orthorhombic SBr (Aea2) was studied in HSE06+D3, where its longest distance from Br to its first shell of neighbours equals 2.231 Å.
Within HSE, monoclinic Bi₂InSe₄Cl (C2/m) is found to have a calculated band gap of 1.65 eV.
Within r²SCAN+D4, tetragonal Cu₂Bi₂O₂SSe (P4mm) (+1.2% uniaxial deformation along [001]) is found to have a volume of 16.5 Å³ per atom.
Within r²SCAN, tetragonal Cs₂SrPbBi₂ (P4̄m2) is found to have a density of 5.667 g/cm³, a mean distance to the nearest neighbour of 3.578 Å, a lattice constant a of 5.629 Å, a lattice constant c of 9.050 Å and a mean distance from the Pb site to its 4 nearest neighbours of 3.343 Å.
LaPtTe (P-6m2) was studied in PET-OMat-S (machine-learned potential), where its elastic constant C44 equals 31.76 GPa, its Poisson's ratio (Hill average) equals 0.349, its longitudinal speed of sound in a polycrystal equals 3.486 km/s, its transverse speed of sound in a polycrystal equals 1.679 km/s and its elastic Debye temperature equals 190.3 K.
Within LDA, tetragonal Al₂GeS (I4̄2d) ((110)-plane biaxial strain: -0.5%) is found to have a calculated smallest direct gap of 1.395 eV.
cubic Sc₂CuSn (F4̄3m) was studied in PET-MAD-S 1.6 (machine-learned potential), where its volume equals 19.4 Å³ per atom.
Within GGA-PBEsol, Sc2MnCo2Sn (P-3m1) is found to have a bulk modulus of 108 GPa.
Within r²SCAN, WP2 (Cmc21) (+1% biaxial strain in the (001) plane) is found to have a volume of 15.0 Å³ per atom. In the lab, unstrained WP2 (Cmc21) shows a volume of 14.64 Å³/atom (diffraction).
Within r²SCAN, orthorhombic Rb₄HICl₂ (Cmmm) is found to have a static permittivity of 5.7.
Within PET-OMat-S (machine-learned potential), rhombohedral Sr₂MgAu (R3m) is found to have a bulk modulus of 18 GPa.
trigonal Zr₂S₂SeTe (P3m1) was studied in rVV10, where its volume equals 25.7 Å³ per atom.
rhombohedral PbMnF₆ (R3̄m) was studied in GGA-PBEsol, where its calculated band gap equals 1.92 eV.
Within LDA, trigonal SrBeSbH (P3m1) (remark: without LO-TO splitting) is found to have a top optical phonon of 1487 cm⁻¹.
monoclinic MgMoO₄ (P2₁/c) was studied in HSE, where its lowest optical phonon at the zone centre (negative if imaginary) equals 15.16 cm⁻¹.
rhombohedral MgCdO₂ (R3m) (at p = 2 GPa) was studied in r²SCAN (remark: doubtful), where its static permittivity equals 7.5.
Within r²SCAN, CoAg3C6N6 (P-31m) is found to have a calculated smallest direct gap of 3.667 eV.
CrCu5 (Cmmm) was studied in PET-OMat-S (machine-learned potential) (remark: not the ground state), where its energy of formation equals 0.15 eV per atom.
rhombohedral Ga₃AlBAs₅ (R3m) was studied in PET-MAD-S 1.6 (machine-learned potential) (remark: without LO-TO splitting), where its top optical phonon equals 614 cm⁻¹.
Within MACE-MPA-0 (machine-learned potential), hexagonal TiGaB (P6̄m2) ((0001)-plane biaxial strain: -1%) is found to have a volume of 12.2 Å³ per atom.
CGe2Si5 (I-42m) (+0.75% shear strain between [110] and [001]) was studied in LDA, where its energy relative to the unstrained cell equals 0.286 meV/atom and its shear stress equals 0.716 GPa.
Within rVV10, Li2Bi2O2SSe (P4mm) is found to have a volume of 17.7 Å³ per atom.
trigonal W₃SnS₇Se (P3m1) was studied in r²SCAN (remark: doubtful: it includes the strain energy of another functional's geometry), where its energy of formation equals -0.62 eV per atom.
Mn2CoZn (P4mm) was studied in PBEsol+SOC, where its density of states within about 0.2 eV of the Fermi level equals 1.098 states/eV per atom, its largest spin moment on one atom equals 3.272 μB and its largest orbital moment on one atom, in size equals 0.040 μB.